Simulation summary

At the MACE-MPA-0 (machine-learned potential) level, monoclinic Ge1 O4 Si1 [P2₁/c] shows a modulus of rigidity (Hill average) of 164.9 GPa and an aggregate Young's modulus Y (VRH) of 403.5 GPa.
According to DFT-r2SCAN, Sb substituting for Ge (site 6 of 11) in Ge11Si3 [P1] (1 in 22) (remark: doubtful) has an energy of substitution of 1.04 eV.
According to DFT-r2SCAN, a neutral P-on-Ti antisite in a sheet of TiPBr (36-atom cell, from the pure elements) has a formation energy E_f of 2.24 eV.
According to DFT-PBEsol, a (112̄0)-oriented surface of trigonal Al1 As1 Ga1 Sb1 [P3m1] (thickness t = 4.2 Å) has a CBM depth below vacuum of 3.87 eV.
At the DFT (LDA) level, a (112̄0)-oriented surface of rhombohedral Al1 N4 Sc2 Y1 [R3m] (thickness t = 8.0 Å) (remark: doubtful: it includes the strain energy of another functional's geometry) shows an E_surf of 2.59 J/m^2.
According to DFT-r2SCAN, InGaO3 [Cm] has an electron effective mass of 0.21 m0.
According to DFT-PBEsol, a neutral Co monovacancy in rhombohedral Co1 Ni1 Si4 [R3̄m] (pure-element reservoirs, 24-atom supercell) has a formation energy E_f of 3.14 eV.
According to DFT-PBEsol, Sn on the P site (next to 3 Al and 1 In) in CuPt-ordered InAlP₂ [R3m] (sublattice concentration 1/14) has a unit-cell parameter a of 4.055 angstrom, a lattice parameter c of 19.68 angstrom, an average nearest-neighbor distance at the 4-coordinate dopant site of 2.665 angstrom and a change in cell volume per atom of 2.466 %.
According to PET-OMat-S+D3(BJ) (machine-learned potential), monoclinic Ag₂CO₃ has an atomic volume of 12.5 Å^3/atom. Experimentally, Ag2CO3 (P21/m) has a volume of 12.57 Å³/atom (diffraction).
According to vdW-DF-cx, a (100)-oriented surface of orthorhombic Hf1 O4 Ti1 [Pmn2₁] (thickness t = 3.9 Å) has a valence band maximum below the vacuum level of 7.65 eV.
According to DFT-PBE, Ga3AsSb2 [Imm2] has an atomic volume of 27.9 Å^3/atom.
At the DFT-PBE level, a (101̄0)-oriented surface of hexagonal Mo1 P1 Ru1 [P6̄2m] (thickness t = 5.2 Å) shows a work function Φ of 4.21 eV.
According to DFT-r2SCAN, a (010)-oriented surface of orthorhombic Ge1 Si1 W1 [Cmcm] (thickness t = 16.1 Å) (remark: doubtful: it includes the strain energy of another functional's geometry) has an E_surf of 2.06 J/m^2.
According to DFT-PBE, the (0001) surface of 4H-Ge [P63/mmc] (6.7 Å film, hydrogen-capped) has a γ (relative to bulk and molecular H₂) of 0.271 J/m^2.
According to DFT-PBEsol, a (110) film of InZrCN (about 9 Å thick (on the ordered crystal's own axes), with Tl for the outermost In) has a work function Φ of 3.34 eV.
At the DFT-PBE level, L12 PtNi₃ shows a unit-cell parameter a of 3.653 angstrom, a theoretical density of 12.64 g/cm³, a ⟨dNN⟩ of 2.583 angstrom and a minimum interatomic distance of 2.583 angstrom. As measured, it has a = 3.67 Å (cP4).
At the PBE+D3(BJ) level, the (11-20) surface of In4GaP5 [R3m] (4.2 Å film) shows a theoretical electronic band gap of 1.91 eV. Experiment gives bulk Ga0.2In0.8P (alloy, F-43m) a band gap of 1.54 eV (single crystal, 300 K, direct, absorption).
At the WC level, a neutral Ru monovacancy (site 3 of 4) in tetragonal Nb2 Ru9 Ta1 [P4/mmm] (simulation box of 24 atoms) shows a density of electronic states g(E) within roughly 0.4 eV on either side of the Fermi level of 1.160 states/eV per atom.
At the DFT-r2SCAN level, B2 AuZn [Pm-3m] shows a unit-cell parameter a of 3.152 angstrom. Experiment gives it a = 3.15 Å (β' cP2).
According to vdW-DF-cx, the (11-20) surface of Ga3As2Sb [P3m1] (4.1 Å film) has a CBM depth below vacuum of 3.88 eV.
At the TPSS level, Hf6SnSiO16 [C2/m] shows an electron effective mass of 0.53 m0.
According to DFT-r2SCAN, a (110)-oriented surface of tetragonal Cd2 S1 Se1 [P4/mmm] (thickness t = 5.5 Å) has a CBM depth below vacuum of 4.41 eV.
At the DFT-r2SCAN level, an isolated sheet of monoclinic Mo1 S4 Sn1 [Cm] (2-layer stack) shows a theoretical electronic band gap of 0.00 eV.
According to DFT (LDA), a (101)-oriented surface of tetragonal Cs1 Mn2 P2 [I4/mmm] (thickness t = 7.4 Å) has a magnetic moment of 1.01 μ_B/atom.
According to DFT-PBEsol, Ge on the P site in orthorhombic Al4 As3 P1 [Pmm2] (doped at 1 in 4, biaxially strained by -2.4% in the (001) plane) has an energy of substitution of 2.15 eV.
According to PET-OMAD-S+D3(BJ) (machine-learned potential), an isolated sheet of ε-GaTe (1-layer-thick film) has a cleavage energy Ecl of 0.51 J/m^2.
At the DFT-r2SCAN level, the (010) surface of PdNiSi2 [Pmn21] (16.1 Å film) shows an E_surf of 1.79 J/m^2.
According to MACE-MPA-0 (machine-learned potential), trigonal Al2 Ge2 La1 [P3̄m1] has a ΔEf of -0.48 eV/atom.
According to HSE06@PBE, orthorhombic LaTaO₄ has a theoretical largest eigenvalue gap in the neighborhood of the Fermi level of 5.322 eV and a theoretical E_gap (HOMO-LUMO) of 5.322 eV.
At the DFT-r2SCAN level, rhombohedral Cl3 Ge1 I3 In1 Tl1 [R3m] (remark: doubtful: it includes the strain energy of another functional's geometry) shows a ΔEf of -0.76 eV/atom.
According to DFT-r2SCAN, zinc-blende InP [F-43m] has a theoretical electronic band gap of 1.03 eV. As measured, it has a band gap of 1.34 eV (zinc blende, 300 K).
At the DFT-PBEsol level, a (110)-oriented surface of cubic Cd1 Li1 Pt1 Sn1 [F4̄3m] (thickness t = 6.9 Å) (remark: doubtful) shows a density of electronic states g(E) within roughly 0.2 eV on either side of the Fermi level of 0.371 states/eV per atom.